Calculated properties

According to hybrid DFT (HSE06), orthorhombic Ac2GaN3 (space group Pnma) has a computed smallest direct gap of 1.61 eV and a computed Eg (with SOC) of 1.53 eV.
At the hybrid DFT (HSE06) level, rhombohedral CeTb3Se6 (space group R3) (remark: 4f levels left out) shows a computed smallest direct gap of 3.10 eV and a computed Eg (with SOC) of 2.84 eV.
According to hybrid DFT (HSE06), tetragonal Cd2GeSiP4 (space group I-4) has a computed smallest direct gap of 2.09 eV, a computed Eg (with SOC) of 2.08 eV, a calculated density of 4.27 g/cc and an energy relative to competing phases of 0 meV atom⁻¹.
At the hybrid DFT (HSE06) level, rhombohedral lanthanum orthoborate (LaBO3) (space group R-3c) shows a computed smallest direct gap of 6.37 eV.
According to HSEsol, tetragonal AgIn3As2Se2 (space group P-4m2) has a computed smallest direct gap of 0.44 eV, a calculated density of 5.76 g/cc and an energy relative to competing phases of 8 meV atom⁻¹.
At the hybrid DFT (HSE06) level, orthorhombic CsCuThTe3 (space group Cmcm) shows a computed smallest direct gap of 1.87 eV, a computed Eg (with SOC) of 1.63 eV, a calculated density of 6.01 g/cc and an energy relative to competing phases of -80 meV atom⁻¹.
At the r²SCAN+U level, triclinic Sr3Cu2Mo4O16 (space group P-1) shows a computed smallest direct gap of 1.36 eV.
According to hybrid DFT (HSE06), cubic Ca3Ga2V3O12 (space group Ia-3d) has a computed smallest direct gap of 2.82 eV and a computed Eg (with SOC) of 2.82 eV.
According to hybrid DFT (HSE06), Zn4Be3Si3O12 (space group P-43n) has a computed smallest direct gap of 4.64 eV.
According to hybrid DFT (HSE06), trigonal BaZnS2 (space group P3121) has a computed smallest direct gap of 3.86 eV and a computed Eg (with SOC) of 3.86 eV.
At the r²SCAN+rVV10 level, tetragonal LiLaYTiO5Cl (space group P4/nmm) shows a computed smallest direct gap of 2.34 eV.
At the HSEsol level, Zn2PCl (space group I-42d) shows a computed smallest direct gap of 2.96 eV, a calculated density of 3.80 g/cc and an energy relative to competing phases of 33 meV atom⁻¹.
At the HSE06+D3 level, tetragonal plumbous oxide (PbO) (space group P4/n) shows a computed smallest direct gap of 2.70 eV, a computed Eg (with SOC) of 2.26 eV, a calculated density of 8.85 g/cc and an energy relative to competing phases of 37 meV atom⁻¹. In experiments on PbO (P4/nmm), the smallest direct gap is 2.84 eV (300 K, optical absorption). In experiments on PbO (phase not stated), the density is 9.13 g/cm³. In experiments on PbO (tetragonal, P4/nmm), the band gap is 1.9 eV (indirect).
At the hybrid DFT (HSE06) level, orthorhombic MgRe2N4 (space group Pnnm) shows a computed smallest direct gap of 2.66 eV and a computed Eg (with SOC) of 0.84 eV.
At the hybrid DFT (HSE06) level, DyTaO4 (space group C2/c) (remark: 4f levels left out) shows a computed smallest direct gap of 5.87 eV.
At the hybrid DFT (HSE06) level, monoclinic La5YSc3Al6HfO23N (space group C2) shows a computed smallest direct gap of 3.96 eV, a computed Eg (with SOC) of 3.93 eV, a calculated density of 5.36 g/cc and an energy relative to competing phases of 26 meV atom⁻¹.
According to hybrid DFT (HSE06), rhombohedral Ge9Si8 (space group R-3m) has a computed smallest direct gap of 1.59 eV and a calculated density of 3.47 g/cc.
According to hybrid DFT (HSE06), hexagonal ordered Ba0.2Sr0.8O (space group P63/mmc) has a computed smallest direct gap of 4.61 eV.
According to hybrid DFT (HSE06), orthorhombic LiHf3NiPd2AlSn2 (space group Imm2) has a computed smallest direct gap of 0.81 eV and a computed Eg (with SOC) of 0.66 eV.
At the hybrid DFT (HSE06) level, orthorhombic Ca2BiMnO6 (space group Cmc21) shows a computed smallest direct gap of 3.30 eV, a calculated density of 4.97 g/cc and an energy relative to competing phases of 33 meV atom⁻¹.
According to hybrid DFT (HSE06), monoclinic La6SnTe7 (space group P21) has a computed smallest direct gap of 0.50 eV.
At the HSE06+D3 level, orthorhombic CsRbLiGaAs2 (space group Pbcm) shows a computed smallest direct gap of 1.75 eV, a computed Eg (with SOC) of 1.68 eV, a calculated density of 4.76 g/cc and an energy relative to competing phases of 4 meV atom⁻¹.
According to HSEsol, orthorhombic Cs2Cd3Te4 (space group Ibam) has a computed smallest direct gap of 2.40 eV, a computed Eg (with SOC) of 2.15 eV, a calculated density of 5.46 g/cc and an energy relative to competing phases of -18 meV atom⁻¹. Experiment gives Cs2Cd3Te4 (Ibam) a band gap of 2.45 eV (single crystal, direct, undoped). Experiment gives Cs2Cd3Te4 (phase not stated) a density of 5.54 g/cm³.
At the hybrid DFT (HSE06) level, rhombohedral Sc3RhO6 (space group R-3) shows a computed smallest direct gap of 3.85 eV and a computed Eg (with SOC) of 3.84 eV.
According to r²SCANh, orthorhombic NaBeN (space group Cmce) has a computed smallest direct gap of 2.46 eV, a calculated density of 2.38 g/cc and an energy relative to competing phases of -45 meV atom⁻¹.
At the hybrid DFT (HSE06) level, GdUO4 (space group I41/amd) shows a computed smallest direct gap of 2.71 eV.
At the hybrid DFT (HSE06) level, tetragonal SrCu2O4 (space group I41/a) shows a computed smallest direct gap of 2.31 eV and a computed Eg (with SOC) of 2.31 eV.
According to hybrid DFT (HSE06), monoclinic strontium dioxide (SrO2) (space group C2/c) has a computed smallest direct gap of 5.34 eV.
At the r²SCAN+D4 level, monoclinic germanium(IV) selenide (GeSe2) (space group P21/c) shows a computed smallest direct gap of 1.94 eV.
According to hybrid DFT (HSE06), monoclinic GeSi4H2Cl (space group C2/m) has a computed smallest direct gap of 2.16 eV and a computed Eg (with SOC) of 1.88 eV.
At the hybrid DFT (HSE06) level, triclinic Hf4TeO10 (space group P-1) shows a computed smallest direct gap of 4.52 eV.
According to hybrid DFT (HSE06), VO2F (space group Cmcm) has a computed smallest direct gap of 3.01 eV.